Computed values

MnP-type PtGe by HSE06 → a 5.993 Å, b-axis lattice constant 3.524 Å, cell length c 6.147 Å; vs expt.: a = 5.75, b = 3.72, c = 6.11 Å (powder, X-ray diffraction, on the paper's own axes)
tetragonal ThOSe [P4/nmm] by PBE → a 4.041 Å, cell length c 7.111 Å; vs expt.: a = 4.038, c = 7.03 Å (PbFCl type)
LuAg2 [I4/mmm] by LDA → a 3.558 Å, cell length c 8.878 Å; vs expt.: a = 3.628, c = 9.113 Å (MoSi2 type)
monoclinic GdCd4O(BO3)3 [Cm] by PBEsol → a 7.900 Å, b-axis lattice constant 15.646 Å, cell length c 3.518 Å, β angle 100.02 °
B20 PdGa by SCAN → a 4.882 Å; vs expt.: a = 4.88 Å (FeSi type (B20))
hexagonal La3CuGeSe7 [P63] by PBE+D3 → a 10.643 Å, cell length c 6.110 Å; vs expt.: a = 10.62 Å (hexagonal)
FeSi-type OsSi by LDA → a 4.721 Å; vs expt.: a = 4.729 Å
half-Heusler LuPtBi [F-43m] by MS2 → a 6.573 Å; vs expt.: a = 6.578 Å (single crystal, X-ray diffraction)